Computed values

tetragonal Hf2SeSF4 (space group P4/mmm, No. 123)
functional: HSE06@PBE
calculated band gap: 2.2 eV

ZrCoGeSi (space group Pm)
functional: GGA-PBEsol
calculated band gap: 0.0 eV

trigonal ordered InP0.5As0.5 (space group P3m1, No. 156)
functional: GW (G₀W₀@PBE)
calculated band gap: 0.6 eV

orthorhombic FeCo5Pt6 (space group Cmmm, No. 65), (001) in-plane biaxial strain of -1.5%
functional: GGA-PBE
calculated band gap: 0.0 eV

TiV2RuO6 (space group R3), +1% biaxial strain in the (0001) plane
functional: PW91
calculated band gap: 0.0 eV

monoclinic Zn3WN4 (space group P2_1, No. 4)
functional: HSE06@PBE
calculated band gap: 1.9 eV
measured: Zn3WN4 (Pmn21): band gap = 4.0 eV (powder, diffuse reflectance)

Ge5SnN8 (space group Pm)
functional: r²SCAN0
calculated band gap: 3.7 eV

rhombohedral KSbO2 (space group R-3m, No. 166)
functional: SCAN
calculated band gap: 0.2 eV

SnPt3Se8, sheet
functional: HSE
calculated band gap: 1.8 eV

rhombohedral barium titanium oxide, (0001) in-plane biaxial strain of +4.5%
functional: WC
calculated band gap: 2.5 eV
measured: unstrained BaTiO3 (perovskite): band gap = 3.4 eV (thermal gap (electron-hole ionisation enthalpy), extrapolated to 0 K)

rhombohedral Li2GeMoS6 (space group R3, No. 146)
functional: GGA-PBEsol
calculated band gap: 0.0 eV

NbIrSi (space group Pnma)
functional: GGA-PBEsol
calculated band gap: 0.0 eV

cubic Sr2CoWS6 (space group Fm-3m, No. 225)
functional: DFT-LDA
calculated band gap: 0.0 eV

tetragonal ordered TlCl0.5Br0.5 (space group P4/mmm, No. 123)
functional: GGA-PBEsol
calculated band gap: 1.9 eV

high quartz (silicon dioxide)
functional: LAK
calculated band gap: 5.9 eV
measured: SiO2 (amorphous, fused silica): band gap = 9.0 eV (298 K)

Re2SSe3, sheet, on the lattice of W2SSe3
functional: WC
calculated band gap: 0.0 eV